First-principles data

TiGe2O6 (P-31m)
functional: DFT (LDA)
V/N: 9.5 Å^3/atom

SnSi3O8 (Cmmm)
functional: PET-OMAD-S (machine-learned potential)
V/N: 8.9 Å^3/atom

SrMg2Ti2O7 (#44), external pressure of 8 GPa
functional: rigid-ion Morse (force field)
remark: doubtful
V/N: 10.7 Å^3/atom

stannite-type copper cadmium tin selenide
functional: r²SCAN50
V/N: 24.4 Å^3/atom
lab value: volume 24.26 Å³/atom (diffraction)